Computed values

Compound  Space group  System  Method  Remark  Result  lab value
rhombohedral molybdenum triboride  No. 166  +1.6% biaxial strain in the (0001) plane  HSE12s  -  electronic density of states near the Fermi level (within about 0.2 eV) 0.098 states/eV per atom; strain energy Es 8.996 meV per atom; average in-plane stress (tensile positive) 9.905 GPa  -
MgCd2ZnTe4  R3m  -  PBE0  -  theoretical direct band gap 2.482 eV  -
monoclinic Mg4Se3Te  No. 8  -0.5% uniaxial strain along [010]  r2SCAN meta-GGA  without LO-TO splitting  highest Γ-point phonon frequency 310 cm^-1  -
tetragonal AgSc4AlSe8  No. 111  -  GGA-PBEsol  -  formation enthalpy -1.13 eV per atom  -
wolframite-type gallium tantalate  -  -1% uniaxial strain along [100]  r2SCAN meta-GGA  -  cell parameter a 4.548 angstrom; lattice parameter b 5.597 angstrom; c lattice constant 4.982 angstrom; ρ 8.240 g/cm3; nearest-neighbor distance averaged over all atoms 1.924 angstrom; minimum first-shell distance around Ga 1.950 angstrom  GaTaO4 (P2/c): a = 4.593, b = 5.569, c = 4.965 Å (298 K, synchrotron powder XRD, on the paper's own axes)
CaMgAl  P4/nmm  at 2 GPa  r2SCAN meta-GGA  doubtful  electronic density of states near the Fermi level (within about 0.2 eV) 0.368 states/eV per atom  -
Hf2MgN  Cmcm  -  PET-OMat-S (machine-learned potential)  -  formation enthalpy -0.88 eV per atom  -
MgIn2S4  P-42m  -  GGA-PBEsol  -  ε∞ (isotropic average) 5.625; directionally averaged long-wavelength refractive index 2.372; Δn (ne − no) -0.081  -
trigonal Cd3Zn3S4Se2  No. 156  -  GGA-PBEsol  -  Debye temperature (elastic) 248.8 K  -
InAl3Sb4  P-43m  at 2 GPa  r2SCAN meta-GGA  without LO-TO splitting  highest Γ-point phonon frequency 338 cm^-1  -
monoclinic Sn3C2Ge  No. 8  -  DFT-LDA  -  electronic density of states near the Fermi level (within about 0.4 eV) 0.076 states/eV per atom  -
tetragonal WAgPtNi  No. 119  on the lattice of WRhPtNi  DFT-LDA  -  net spin moment 0.00 Bohr magnetons per atom  -
tetragonal NbVC  No. 129  -  rSCAN  -  electronic density of states near the Fermi level (within about 0.2 eV) 0.393 states/eV per atom  -
trigonal SrCdS2O8  No. 164  -  LMBJ  doubtful  directionally averaged hole effective mass (harmonic mean) 2.604 m_0  -
monoclinic BePbSn2Te4  No. 10  -  HSE06 hybrid DFT  -  electronic density of states near the Fermi level (within about 0.2 eV) 0.075 states/eV per atom  -
Hf2ZrSSe5  Cm  -2% biaxial strain in the (001) plane  r2SCAN+D3(BJ)  -  lowest zone-centre optic mode frequency (negative when imaginary) 59.05 cm^-1  -
orthorhombic Sn2PbSiO8  No. 35  -  HISS  -  theoretical direct band gap 3.205 eV  -
rhombohedral MgLu2GeO6  No. 146  -1.2% biaxial strain in the (0001) plane  HSE06 hybrid DFT  -  theoretical Eg 6.15 eV  -
Ca2MgPAs  Cmc21  -  PET-OMat-S (machine-learned potential)  -  lowest zone-centre optic mode frequency (negative when imaginary) 91.98 cm^-1  -
rhombohedral WAl5  No. 155  -  HSE06 hybrid DFT  -  lowest zone-centre optic mode frequency (negative when imaginary) 158.0 cm^-1  -
CuAu-type InGaP2  -  -  GGA-PBEsol  -  theoretical Eg 0.90 eV  InGaP2 (phase not stated): band gap 1.8 eV
tetragonal BaLaO  No. 129  -  HSE06 hybrid DFT  without LO-TO splitting  highest Γ-point phonon frequency 372 cm^-1  -
rhombohedral BaLaNO  No. 160  +1.5% biaxial strain in the (10-10) plane, other dimensions held  HSE06 hybrid DFT  -  theoretical Eg 2.06 eV  -
wurtz-stannite ZnCu2SiS4  -  -  optB86b-vdW+U  -  theoretical direct band gap 1.856 eV  smallest direct gap 3.32 eV (wurtz-stannite, 300 K)
tetragonal V3Ni2  No. 139  -  vdW-DF3-opt1  -  atomic volume 11.8 Å3/atom  -
tetragonal RbLiHgTe2  No. 119  -  optPBE-vdW  -  theoretical Eg 0.56 eV  -
cubic LiNbIrGa  No. 216  -  r2SCAN meta-GGA  -  ρ 10.45 g/cm3; nearest-neighbor distance averaged over all atoms 2.653 angstrom; cell parameter a 6.126 angstrom; average of the 8 shortest interatomic distances from the Ga site 2.653 angstrom  -
tetragonal zinc tin phosphide  No. 115  -  GW (G0W0 from HSE06)  -  theoretical Eg 1.50 eV  ZnSnP2 (I-42d): band gap 1.66 eV (298 K, direct)
BaCu2SiSe2Te2  C2  -  HSE06 hybrid DFT  -  theoretical direct band gap 2.147 eV  -
PdBaAs  P-6m2  -  r2SCAN meta-GGA  -  electronic density of states near the Fermi level (within about 0.2 eV) 0.552 states/eV per atom; mean Fermi velocity ⟨vF⟩ 4.965 10⁵ m/s  -
monoclinic YLu3Sb2S2  No. 8  -  HSE06 hybrid DFT  -  atomic volume 24.0 Å3/atom  -
rhombohedral Cd4SSe3  No. 160  -1% biaxial strain in the (0001) plane  r2SCAN+D3(BJ)  -  atomic volume 27.2 Å3/atom  -